Computed values

When cubic SrGeO₃ is calculated with HSE06 hybrid DFT, the calculated electronic band gap is 2.08 eV. In experiments on it, the band gap is 2.8 eV (cubic perovskite).

When a neutral Te vacancy in LiGeSbTe₃ (P3m1) is calculated with r2SCAN+rVV10, the change in total supercell magnetisation on introducing a vacancy is 0.00 Bohr magnetons.

We ran r2SCAN meta-GGA on the SrAg₂Sn₂(103) surface (I4/mmm) and found that its γ_surf is 0.60 J/m2.

When the CoPt₅(103) surface (P4/mmm) is calculated with r2SCAN meta-GGA, the H adsorption energy (r2SCAN) is -0.60 eV, the ΔE_CO* (r2SCAN) is -1.907 eV and the ΔE(H*) − ΔE(CO*) computed with r2SCAN is 1.31 eV.

We ran r2SCAN meta-GGA on Ta₂Se (P4/nmm) and found that its magnetic moment is 0.00 Bohr magnetons per atom.

When the (100) surface of BiAsS3 (Pna21) (another cut) is calculated with r2SCAN meta-GGA, the γ_surf is 0.33 J/m2.

When the Cu₃Sn(010) surface (Cmcm) is calculated with BEEF-vdW, on RPBE's structures, the BEEF-vdW-computed energy of adsorption for COOH is 0.09 eV, the COOH adsorption energy minus HCOO adsorption energy using the BEEF-vdW functional is 1.12 eV and the BEEF-vdW-computed energy of adsorption for HCOO is -1.03 eV.

We ran r2SCAN+rVV10 on Ag₂ZnSiO₄ (Pc) and found that its compression modulus is 115 GPa.